Computed values

Ge3Si3N8 (space group #6) by PET-OMAD-S (machine-learned potential) => volume 11 Å³/atom
SiGe3 (space group P-4m2) by MACE-MPA-0 (machine-learned potential) => volume 22 Å³/atom
Cd2SeTe (space group #156) by DFT-LDA => volume 30 Å³/atom
TaTiGe2Si2 (space group #22) by r2SCAN meta-GGA => volume 15 Å³/atom
Ga2PAs (space group #8) by DFT (PBE) => volume 22 Å³/atom
rock-salt TiN (space group Fm-3m) by MACE-MPA-0 (machine-learned potential) => volume 10 Å³/atom [experiment: volume 9.49 Å³/atom (diffraction)]
BaSnHf2O6 (space group Amm2) by DFT (PBE) => volume 15 Å³/atom
β-ruthenium tetraphosphide by DFT-LDA => volume 15 Å³/atom [experiment: volume 15.44 Å³/atom (diffraction)]
WAg (space group #221) by DFT (PBEsol) => volume 16 Å³/atom
FeCoAs2 (space group Pmn21) by MACE-MPA-0 (machine-learned potential) => volume 13 Å³/atom
C54 titanium digermanide by DFT (PBE) => volume 16 Å³/atom [experiment: volume 15.97 Å³/atom (diffraction)]
TaSTe (space group #160) by DFT-LDA => volume 22 Å³/atom